How well do first-principles methods describe ZrP2 (Pnma)?

Density: calculated: DFT-PBE 5.047 g/cm³; r2SCAN+rVV10 5.07 g/cm³; DFT-PBEsol 5.227 g/cm³; DFT-r2SCAN 5.03 g/cm³; DFT (LDA) 5.31 g/cm³ | experiment: 5.098 g/cm³ (X-ray)
Volume: calculated: SevenNet-l3i5 (machine-learned potential) 16.9 Å³/atom; MACE-MPA-0 (machine-learned potential) 16.23 Å³/atom; DFT-PBEsol 16.22 Å³/atom; DFT-r2SCAN 16.84 Å³/atom; PET-MAD-S 1.6 (machine-learned potential) 16.79 Å³/atom; r2SCAN+rVV10 16.72 Å³/atom; PET-OMat-S (machine-learned potential) 16.81 Å³/atom; DFT-PBE 16.8 Å³/atom; SevenNet-0 (machine-learned potential) 16.86 Å³/atom; DFT (LDA) 15.95 Å³/atom | experiment: 16.69 Å³/atom (diffraction)